cuprite Cu₂O
functional: PBEsol+D3
formation energy per atom: -0.25 eV atom⁻¹
experimental value: formation enthalpy = -168.6 kJ/mol (cubic)

ordered ZnSe₀.₅Te₀.₅ [R3m], neutral antisite Zn on the Se sublattice, 28-atom supercell, referenced to the pure elements
functional: r²SCAN
remark: doubtful: it includes the strain energy of another functional's geometry
defect formation energy: 4.38 eV

rock-salt HfN [Fm-3m], (001) surface, 20.4 Å film
functional: AM05
remark: doubtful: it includes the strain energy of another functional's geometry
surface energy γ: 1.72 J m⁻²

AgAl₄Co₂Ni [Pmmm]
functional: MACE-MPA-0 (machine-learned potential)
formation energy per atom: -0.44 eV atom⁻¹

ilmenite-type O₃SnZn [R3̄], (0001) face, film thickness 19.1 Å
functional: SevenNet-0 (machine-learned potential)
surface energy γ: 0.32 J m⁻²

Al₃Co [Pm3̄m], substitutional Ni on the Co site, with 11.1% nickel
functional: PBE
density of electronic states g(E) within roughly 0.4 eV on either side of the Fermi level: 0.400 states/eV per atom

ordered MgS₀.₅Se₀.₅ [R3̄m], (112̄0) face, film thickness 9.4 Å
functional: PBEsol
conduction band minimum below the vacuum level: 3.83 eV

chalcopyrite AlCuS₂
functional: MACE-MPA-0 (machine-learned potential)
cell volume per atom: 18.8 Å3/atom
experimental value: volume = 18.38 Å³/atom (diffraction)